Simulation summary

Calculations on FeO (Cmcm) with PBEsol yield an electronic DOS in a window of about ±0.4 eV centered on the Fermi energy of 0.701 states/eV per atom and a maximum site-projected spin moment of 3.196 μ_B. As measured, FeO (Fm-3m) has an ordered moment of 4.03 μB (for Fe, for the composition Fe₀.₉₉O, at 8 K, by neutron diffraction, on a powder).
With LDA, we obtain for Al2 Ga1 N2 P1 (Cm) (remark: doubtful: it includes the strain energy of another functional's geometry) an E_form of -1.03 eV/atom.